Calculated properties

## BaAlSiH (#164)
HSE06 results
theoretical band gap: 0.3 eV

## rhombohedral SbI3
r²SCAN+rVV10 results
theoretical band gap: 2.2 eV
experiment: band gap = 2.1 eV (single crystal, 295 K, optical absorption)

## BeF2 (#214)
HSE06 results
theoretical band gap: 9.9 eV

## Rb2MgSnS4 (#5)
r²SCAN+rVV10 results
theoretical band gap: 2.9 eV

## B2 ScMg
PBE results
theoretical band gap: 0.0 eV

## InO(OH) (#31)
HSE06 results
theoretical band gap: 3.6 eV
experiment: optical gap = 3.7 eV (at an unstated temperature, by diffuse reflectance, on a powder)

## Ti2ClF5 (#8)
r²SCAN+U results
theoretical band gap: 1.6 eV

## Cs2Al2O(PO4)2 (#2)
HSE06 results
theoretical band gap: 6.8 eV

## Cu3NbSe4 (#121)
HSE06 results
theoretical band gap: 1.5 eV
experiment: Cu3NbSe4 (P-43m): band gap = 2.13 eV (optical)

## Mg2Sc3SbO9 (P3c1)
HSE06 results
theoretical band gap: 5.7 eV

## IrSBr5 (#9)
HSE06 results
theoretical band gap: 2.8 eV

## PbCu2S2 (I4/mmm)
HSEsol results
theoretical band gap: 0.8 eV